Simulation summary

CuAl2 (copper dialuminide) [Cmmm, orthorhombic] was studied in PBEsol, where its volume equals 14.3 Å³ per atom. Experiment gives CuAl2 (I4/mcm) a volume of 14.96 Å³/atom (diffraction).

Within PBE, Hf3 O8 Zr1 [I-42m, tetragonal] is found to have a volume of 11.3 Å³ per atom.

Within PBEsol, FeCoTi2 [Fm-3m] is found to have a volume of 12.5 Å³ per atom.

Sn3GeTe4 [R3m] was studied in PET-OMat-S (machine-learned potential), where its volume equals 32.5 Å³ per atom.

Within PET-MAD-S 1.6 (machine-learned potential), β-gallium(III) nitride is found to have a volume of 11.4 Å³ per atom. Experimentally, GaN (P63mc) has a volume of 11.52 Å³/atom (diffraction).

Al1 N5 Sc4 [I4/mmm, tetragonal] was studied in SevenNet-0 (machine-learned potential), where its volume equals 10.9 Å³ per atom.

Within PBEsol, RuRh2PtAl4 [P4mm] is found to have a volume of 13.4 Å³ per atom.

Al1 Ge1 Ni12 Si2 [I4/mmm, tetragonal] was studied in PBE, where its volume equals 11.1 Å³ per atom.

Within MACE-MPA-0 (machine-learned potential), ilmenite nickel(II) titanate is found to have a volume of 10.4 Å³ per atom. Measurements on it find a volume of 10.11 Å³/atom (diffraction).

Pd (palladium) was studied in EAM (force field), where its volume equals 14.7 Å³ per atom. In experiments on it, the volume is 14.75 Å³/atom (diffraction).

C1 Pb1 Si1 Sn1 [Pmm2, orthorhombic] was studied in rev-vdW-DF2, where its volume equals 22.7 Å³ per atom.

Na1 Sb1 [P2_1/c, monoclinic] was studied in r2SCAN, where its volume equals 29.8 Å³ per atom. As measured, it has a volume of 29.80 Å³/atom (diffraction).

Within SevenNet-l3i5 (machine-learned potential), Ge1 O6 Si2 [C222, orthorhombic] is found to have a volume of 14.9 Å³ per atom.

Within PBEsol, Pd1 Pt3 Si3 Sn1 Ti4 [R3m, rhombohedral] is found to have a volume of 17.3 Å³ per atom.

As3 Bi1 Ni4 [Pmm2, orthorhombic] was studied in SevenNet-l3i5 (machine-learned potential), where its volume equals 16.0 Å³ per atom.

CsCl-type ScAl was studied in PBE, where its volume equals 19.3 Å³ per atom.

ferruccite (sodium fluoroborate) [Cmcm, orthorhombic] was studied in r2SCAN (remark: doubtful), where its volume equals 11.4 Å³ per atom. Experiment gives NaBF4 (Cmcm) a volume of 12.11 Å³/atom (diffraction).

Within PET-MAD-S 1.6 (machine-learned potential), K3AuGe4 [Pmmn] is found to have a volume of 30.4 Å³ per atom. In the lab, K3AuGe4 (Pmmn) shows a volume of 30.13 Å³/atom (diffraction).

hcp cobalt was studied in MEAM (force field), where its volume equals 11.1 Å³ per atom. Measurements on it find a volume of 11.08 Å³/atom (diffraction).

Within SevenNet-l3i5 (machine-learned potential), Na2 O1 S5 Ta2 [I4/mmm, tetragonal] is found to have a volume of 20.6 Å³ per atom.

Within PET-MAD-S 1.6 (machine-learned potential), Al1 In1 P1 Sb1 [Cm, monoclinic] is found to have a volume of 27.2 Å³ per atom.

TiO2 [P6222] was studied in CHGNet 0.3.0 (machine-learned potential), where its volume equals 20.2 Å³ per atom. Measurements on TiO2 (P42/mnm) find a volume of 10.38 Å³/atom (diffraction).

Within PBEsol, As2 Ga3 Sb1 [Imm2, orthorhombic] is found to have a volume of 24.5 Å³ per atom.

As2 Ga4 P1 Sb1 [P-42m, tetragonal] was studied in GFN1-xTB (tight binding), where its volume equals 24.8 Å³ per atom.